Formula	Space group	Case	Method	Remark	Result	lab value
V-Cu compound VCu5	Cmmm	-	N12	-	density of states within about 0.2 eV of the Fermi level 0.733 states/eV per atom; spin polarisation near the Fermi level 21.76 %; largest spin moment on one atom 1.667 μB	-
hafnium pentatelluride	Cmcm	ε = -4.5% along [100], all other strain components zero	rev-vdW-DF2	doubtful	energy relative to the unstrained cell 17.00 meV/atom	-
C12H20CoN2O12	C2/m	at 1.5 GPa	rVV10	-	lattice constant a 11.44 Å; lattice constant b 9.586 Å; lattice constant c 7.382 Å; density 1.819 g/cm³; mean distance to the nearest neighbour 1.127 Å; shortest distance from C to its first shell of neighbours 1.085 Å	-
lead tin zinc telluride PbSn2ZnTe4	P4mm	under an applied pressure of 8 GPa	WC	-	density of states within about 0.2 eV of the Fermi level 0.242 states/eV per atom	-
dicobalt carbide	Pnnm	-	MVS	-	density of states within about 0.2 eV of the Fermi level 0.942 states/eV per atom	-
hafnium telluride Hf3Te2	I4/mmm	+2.25% axial strain in the [100] direction	rVV10	-	density of states within about 0.2 eV of the Fermi level 0.527 states/eV per atom; energy relative to the unstrained cell 3.220 meV/atom; uniaxial stress, positive in tension 2.021 GPa	-
TiSiC2	P6_3mc	+0.75% axial strain in the [11-20] direction	r²SCAN	-	mean transverse strain -0.174 %	-
strontium silver telluride SrAg2Te2	C2/c	-	r²SCAN	-	volume 31.3 Å³ per atom	-
stannic selenide	R-3m	-	rev-vdW-DF2	-	hole mass (harmonic mean over directions) 0.926 m_e	-
Ba3Al2In4	C2/m	at 6 GPa	HISS	-	density of states within about 0.2 eV of the Fermi level 0.336 states/eV per atom	-
SnGe4Pb7	P3m1	-	r²SCAN	-	energy of formation 0.25 eV per atom	-
tin cadmium bromide Sn2CdBr6	P-31m	-	mBEEF	-	hole mass (harmonic mean over directions) 0.822 m_e	-
calcium aluminum arsenide CaAl2As2	P6_3/mmc	constrained to the CaTl2As2 lattice	evGW0@r2SCAN	-	calculated smallest direct gap 0.538 eV	-
CoCu	P3m1	at 2 GPa	r2SCAN+rVV10	-	net moment 0.86 μB per atom	-
BeCu2GeSe4	Ama2	-	GGA-PBEsol	-	density 5.362 g/cm³; mean distance to the nearest neighbour 2.285 Å; lattice constant a 7.757 Å; lattice constant b 7.748 Å; lattice constant c 10.81 Å; mean distance from the Cu site to its 4 nearest neighbours 2.374 Å	-
Mn-Ga-Zn compound Mn4GaZn	Cmmm	-	r²SCAN	-	density 8.611 g/cm³; mean distance to the nearest neighbour 2.388 Å; lattice constant a 3.929 Å; lattice constant c 3.930 Å; mean distance from the Zn site to its 14 nearest neighbours 2.647 Å	-
VTaSiC3	P3m1	+1% axial strain in the [1-100] direction	r²SCAN	-	density of states within about 0.2 eV of the Fermi level 0.430 states/eV per atom; energy relative to the unstrained cell 1.097 meV/atom; uniaxial stress, positive in tension 3.026 GPa	-
Pt3HfTeSe7	P3m1	under an applied pressure of 1 GPa	r2SCAN+rVV10	-	lattice constant a 3.765 Å; lattice constant c 21.84 Å; density 8.943 g/cm³; mean distance to the nearest neighbour 2.570 Å; mean distance from the Hf site to its 6 nearest neighbours 2.668 Å	-
zinc chromium oxide Zn2CrO4	C2/c	-	HSE06	doubtful: two programs disagree under PBEsol	mean distance from the Cr site to its 4 nearest neighbours 1.770 Å	-
ordered Li2Si0.5Ge0.5S3	Cm	ε_biax = -1.5% in the (001) plane	rSCAN	-	calculated band gap 1.64 eV	-
calcium tin sulfide CaSn2S3	P-3m1	-	mTASK	-	onset of strong absorption (10 per μm) 2.595 eV; reflectance at 589 nm 29.71 %; refractive index at 589 nm 3.395; extinction coefficient at 589 nm 0.063; refractive index at 193 nm 1.248; extinction coefficient at 193 nm 2.400	-
Y2TeS	R3m	-	r²SCAN	-	energy of formation -1.96 eV per atom	-
ordered Cs0.5Li0.5Hg2Bi	P3m1	-	MACE-MPA-0 (machine-learned potential)	-	shear modulus (Hill average) 2.26 GPa; Young's modulus (Hill average) 6.35 GPa; elastic constant C11 13.86 GPa; elastic constant C12 9.40 GPa; elastic constant C13 9.07 GPa; elastic constant C33 19.52 GPa	-
SrLaBiZrO6	R3	-	vdW-DF2	-	energy of formation -3.13 eV per atom	-
WC-type molybdenum monophosphide	-	strained +3.6% in shear between [11-20] and [0001]	LDA	-	density of states within about 0.2 eV of the Fermi level 0.378 states/eV per atom; mean Fermi velocity 6.344 10⁵ m/s; energy relative to the unstrained cell 10.65 meV/atom; shear stress 6.781 GPa	-
Rb2CaMgSb2	P-4m2	-	HSE06	-	lattice constant a 5.117 Å; lattice constant c 8.602 Å; density 3.531 g/cm³; mean distance to the nearest neighbour 3.324 Å	-
LaPtSbO6	P-31m	-	revM06	-	calculated band gap 4.61 eV	-
Zr-Ni compound ZrNi7	P-6m2	constrained to the TaNi7 lattice	r²SCAN	-	net moment 0.24 μB per atom	-
Hf3ZrSe3Te5	P3m1	at 3 GPa	vdW-DF-cx	-	density of states within about 0.4 eV of the Fermi level 0.259 states/eV per atom	-
Co-Ir compound Co3Ir	Immm	-	TM	doubtful: it includes the strain energy of another functional's geometry	energy of formation 0.11 eV per atom	-
α-YPS	-	+0.5% axial strain in the [001] direction	GGA-PBEsol	-	volume 11.9 Å³ per atom	unstrained Y2Si2O7 (P-1): volume = 11.89 Å³/atom (diffraction)
Pd-Ni-In-Bi compound PdNiIn2Bi	P3m1	-	GGA-PBEsol	-	volume 20.2 Å³ per atom	-